Computed values

Crystal & Space group & Case & experiment & Method & Remark & Result \\
\hline
tetragonal TiCoPd2 & P4/mmm, no. 123 & no spin & - & r2SCAN meta-GGA & - & volume per atom 13.6 Å³ per atom \\
tetragonal RbAgSe & P4/nmm, no. 129 & - & - & r2SCAN meta-GGA & - & crystallographic density Dx 5.33 g cm⁻³; energy relative to the most stable decomposition products 15 meV atom⁻¹; atomisation energy per atom 2.83 eV per atom \\
perovskite TlCrO3 & - & - & - & r2SCAN+U & - & μ_0M of the weak FM component 7.0 mT \\
tetragonal Cs2MgCo2Se4 & P42/nnm, no. 134 & - & - & r2SCAN+rVV10 & - & ΔHf -0.96 eV per atom \\
monoclinic GdCuS2 & P21/c, no. 14 & - & - & r2SCAN+D3 & - & crystallographic density Dx 6.38 g cm⁻³; energy relative to the most stable decomposition products -30 meV atom⁻¹ \\
Sc2CuSi3 & P6/mmm & - & - & r2SCAN meta-GGA & - & volume per atom 16.5 Å³ per atom \\
monoclinic AgTcF7 & C2/c, no. 15 & - & - & r2SCAN+rVV10 & - & theoretical direct gap Eg^dir 0.53 eV \\
tetragonal Na3LuSb2 & I-42d, no. 122 & - & - & r2SCAN with spin-orbit coupling & - & r2SCAN+SOC band gap 1.62 eV \\
tetragonal Ho5O5BrCl4 & P4/ncc, no. 130 & - & - & HSE06 hybrid DFT & 4f levels left out & theoretical direct gap Eg^dir 6.14 eV \\
TaC & P63/mmc & - & TaC (Fm-3m): bulk modulus 330 GPa & r2SCAN meta-GGA & - & bulk modulus K 336 GPa \\
V4NiB4H & Imm2 & - & - & r2SCAN meta-GGA & - & crystallographic density Dx 6.01 g cm⁻³; energy relative to the most stable decomposition products 47 meV atom⁻¹; atomisation energy per atom 5.73 eV per atom; density of states at the Fermi level 0.38 per eV per atom \\
monoclinic BaSbO3 & C2/c, no. 15 & - & BaSbO3 (breathing-distorted cubic perovskite, Fm-3m): smallest direct gap 2.54 eV (powder, 300 K, diffuse reflectance spectroscopy) & r2SCAN meta-GGA & - & theoretical direct gap Eg^dir 1.42 eV \\
rhombohedral BaPb3 & R-3m, no. 166 & - & formation enthalpy -42 kcal/mol (298 K) & r2SCAN meta-GGA & - & ΔHf -0.49 eV per atom \\
cubic Y12Ni6Pb & Im-3, no. 204 & - & - & r2SCAN meta-GGA & - & volume per atom 24.4 Å³ per atom \\
La2NiCu3 & Pmm2 & - & - & r2SCAN meta-GGA & - & net magnetic moment μ 0.00 Bohr magnetons per atom \\
Ta5Fe3Os2Sb5 & Imm2 & - & - & GGA-PBE & - & net magnetic moment μ 0.00 Bohr magnetons per atom \\
Fe2O3 & C2 & - & Fe2O3 (hematite, R-3c): band gap 2.1 eV (n-type) & r2SCAN+U & - & theoretical band-gap energy 2.29 eV \\
tetragonal Fe4Co2NiIr & P4/mmm, no. 123 & - & - & r2SCAN meta-GGA & - & crystallographic density Dx 10.28 g cm⁻³; energy relative to the most stable decomposition products 53 meV atom⁻¹; atomisation energy per atom 5.13 eV per atom; density of states at the Fermi level 0.85 per eV per atom \\
Chevrel-phase SnMo6S8 & - & - & - & r2SCAN meta-GGA & - & crystallographic density Dx 5.58 g cm⁻³; energy relative to the most stable decomposition products 28 meV atom⁻¹; atomisation energy per atom 4.78 eV per atom; density of states at the Fermi level 0.70 per eV per atom \\
orthorhombic TiFe6Zn2Ga4 & Immm, no. 71 & - & - & r2SCAN meta-GGA & - & net magnetic moment μ 0.00 Bohr magnetons per atom \\
wolframite-type ScTaO4 & - & - & - & r2SCAN meta-GGA & - & ΔHf -3.48 eV per atom \\
tetragonal LaPt4B4 & P42/n, no. 86 & - & - & r2SCAN meta-GGA & - & ΔHf -0.56 eV per atom \\
monoclinic VO & C2/m, no. 12 & - & VO (Fm-3m): volume 8.74 Å³/atom (diffraction) & r2SCAN meta-GGA & - & volume per atom 9.9 Å³ per atom \\
KInSn2 & C2221 & - & - & HSE06 hybrid DFT & - & theoretical band-gap energy 0.55 eV \\
tetragonal LaRhBiSb & P4/nmm, no. 129 & - & - & r2SCAN meta-GGA & - & theoretical band-gap energy 0.00 eV \\
trigonal RbLiBeF4 & P31c, no. 159 & - & - & r2SCAN meta-GGA & - & crystallographic density Dx 2.93 g cm⁻³; energy relative to the most stable decomposition products -5 meV atom⁻¹; atomisation energy per atom 4.71 eV per atom \\
tetragonal LiIrP & P4/nmm, no. 129 & - & - & r2SCAN meta-GGA & - & crystallographic density Dx 8.43 g cm⁻³; energy relative to the most stable decomposition products 115 meV atom⁻¹; atomisation energy per atom 4.72 eV per atom; density of states at the Fermi level 0.45 per eV per atom \\
ZrFeSi & Pnma & no spin & - & r2SCAN meta-GGA & - & crystallographic density Dx 6.58 g cm⁻³; atomisation energy per atom 5.63 eV per atom; density of states at the Fermi level 0.32 per eV per atom \\
Er2Rh3Ge & R-3m & - & - & r2SCAN meta-GGA & 4f moments left out & net magnetic moment μ 0.00 Bohr magnetons per atom \\
tetragonal CsBrF4 & I4/mcm, no. 140 & - & - & HSE06 hybrid DFT & - & theoretical direct gap Eg^dir 5.50 eV; crystallographic density Dx 3.44 g cm⁻³; energy relative to the most stable decomposition products -83 meV atom⁻¹ \\
trigonal BaGaSn & P3m1, no. 156 & - & - & r2SCAN+rVV10 & - & ΔHf -0.68 eV per atom \\
triclinic MnO(OH) & P1, no. 1 & - & MnO(OH) (monoclinic, P21/c): formation enthalpy -577 kJ/mol (298 K) & r2SCAN+U & - & ΔHf -1.65 eV per atom \\